Computed values

Calculations on BClBrI (space group P2_1/m, #11) with LDA (remark: without LO-TO splitting) yield a highest-frequency Γ mode without LO–TO splitting of 894 1/cm.

With M06-HF, we obtain for NaAgHgSiSeTe3 (space group P1) a calculated bandgap of 5.78 eV.

With B1WC, we obtain for Ag2InGaF6 (space group C2/m, #12) a calculated bandgap of 1.21 eV.

Calculations on Si (space group Ia-3) (at 8 GPa) with r2SCAN yield a lattice parameter a of 6.477 Å, a density of 2.746 g cm⁻³, a mean NN distance of 2.307 Å, a shortest Si nearest-neighbour distance of 2.307 Å, a maximum first-shell Si–neighbour separation r_max of 2.326 Å and a change in cell volume of -7.365 %. In experiments on Si (Si(III), cI16, Ia-3), a = 6.636 Å (metastable phase made under pressure). In experiments on Si (Si-III (gamma), cubic, Ia-3), the density is 2.559 g/cm³ (metastable, after pressure release).

With PBEsol, we obtain for Tl2SBr5Cl (space group I4mm, #107) (remark: doubtful: the cell and its end members may not have kept one structure) a formation energy referenced to the Fm-3m phases of Tl2SCl6 and Tl2SBr6 of 2.051 meV atom⁻¹.

With HSE06, we obtain for Ti2TaSi3 (space group P2/m, #10) a density of states N(E) averaged over approximately E_F ± 0.2 eV of 0.512 states/eV per atom.

Calculations on InB3P4 (space group P-4m2) with SCAN (remark: doubtful: it includes the strain energy of another functional's geometry) yield a formation energy per atom of -0.18 eV per atom.

With LDA, we obtain for MgTiN2 (space group R-3m, #166) a mean atomic volume of 9.4 Å³ per atom.

Calculations on Li2PbCl4 (space group C2/m) with LAK yield a m_h* (harmonic average over directions) of 1.460 m₀.

Calculations on Sc2OSeF2 (space group R-3m) (on the lattice of Lu2OSeF2) with r2SCAN yield a low-frequency dielectric constant of 61.2.

Calculations on Ga3BP4 (space group R3m) with PBEsol yield a formation energy per atom of -0.23 eV per atom.

Calculations on InAlAsBi (space group Pmmn, #59) (constrained to the InAlAsSb lattice) with HSE06 yield a density of states N(E) averaged over approximately E_F ± 0.2 eV of 0.299 states/eV per atom.

Calculations on ZrTiSe2Te2 (space group P2/m, #10) with rev-vdW-DF2 yield a formation energy per atom of -1.09 eV per atom.

With PBEsol, we obtain for BiSbIn2O6 (space group Pmn2_1, #31) (+2% strain along the [001] axis, no transverse cell relaxation) an energy difference ΔE with respect to the unstrained lattice of 3.207 meV atom⁻¹ and a uniaxial tensile stress (negative in compression) of 3.742 GPa.

With MACE-MPA-0 (machine-learned potential), we obtain for Ni2AgZn (space group P4/mmm, #123) (remark: doubtful: it relaxed to a cell whose proportions differ from the given one's by over 8%) a K_0 of 129 GPa.

Calculations on Ti3PbB (space group Pm-3m) with PET-OMat-S (machine-learned potential) yield a formation energy per atom of -0.34 eV per atom.

With M06-SX, we obtain for RbAlO2 (space group I-42d, #122) a calculated bandgap of 6.02 eV.

With r2SCAN, we obtain for CaZnOS (space group P63mc) (+1.5% uniaxial strain along [11-20], other dimensions held) a low-frequency dielectric constant of 10.7.

Calculations on FePt2Ni (space group P4/mmm, #123) with PBEsol+DMFT yield a largest long-lived d-shell local moment in the paramagnetic state of 2.814 μ_B and a largest instantaneous d-electron local moment of 2.978 μ_B.

With PET-OMAD-S (machine-learned potential), we obtain for SnSi3O8 (space group Cmmm, #65) a K_0 of 257 GPa.

Calculations on MoF3 (space group C2/m, #12) with rVV10 yield a mean atomic volume of 12.1 Å³ per atom. Experimentally, MoF3 (Pm-3m) has a volume of 14.81 Å³/atom (diffraction).

With r2SCAN, we obtain for Al8PAs3Sb4 (space group R3m, #160) a mean atomic volume of 25.8 Å³ per atom.

Calculations on Zr3Nb2TiN6 (space group P3m1, #156) with MACE-MPA-0 (machine-learned potential) yield a K_0 of 281 GPa.

Calculations on WGeSi (space group P4/mmm) with LDA yield a density of states N(E) averaged over approximately E_F ± 0.2 eV of 0.193 states/eV per atom.

Calculations on V2Co3 (space group I4/mmm, #139) with SevenNet-l3i5 (machine-learned potential) (remark: without LO-TO splitting) yield a highest-frequency Γ mode without LO–TO splitting of 301 1/cm.

With MACE-MPA-0 (machine-learned potential), we obtain for Ga3NAs2 (space group P3m1, #156) (-1.2% biaxial strain parallel to (10-10)) an energy difference ΔE with respect to the unstrained lattice of 1.760 meV atom⁻¹ and a mean in-plane stress σ_∥ (positive = tensile) of -1.171 GPa.

Calculations on CrNi2PtN (space group P4/mmm, #123) with PBEsol+DMFT yield a largest long-lived d-shell local moment in the paramagnetic state of 2.654 μ_B and a largest instantaneous d-electron local moment of 3.108 μ_B.

With PBEsol, we obtain for InGaBP3 (space group P3m1, #156) (-2% [0001] uniaxial strain) a lowest optical-branch frequency at the BZ center (negative for an imaginary mode) of 52.16 1/cm, an average lattice thermal conductivity at room temperature of 7.010 W m⁻¹ K⁻¹, a κ_ph(300 K) perpendicular to the c axis of 7.350 W m⁻¹ K⁻¹, a c-axis phonon thermal conductivity κ_ph at room temperature of 6.330 W m⁻¹ K⁻¹ and a mean phonon thermal conductivity κ_ph at room temperature, excluding phonon-isotope scattering of 7.069 W m⁻¹ K⁻¹.

With r2SCAN, we obtain for Ga4SiGeSe2 (space group I-4, #82) (remark: doubtful) a ⟨ε_∞⟩ of 11.57 and a zero-frequency electronic refractive index (directional average) of 3.402.

Calculations on CuSc2InN (space group P4/mmm) with HSE06 (remark: without LO-TO splitting) yield a highest-frequency Γ mode without LO–TO splitting of 435 1/cm.

With SevenNet-0+D3(BJ) (machine-learned potential), we obtain for In4Al2AsPSb4 (space group C2, #5) a formation energy per atom of -0.11 eV per atom.

With PBEsol, we obtain for LiAlTe2O8 (space group C2/m) a mean atomic volume of 12.6 Å³ per atom.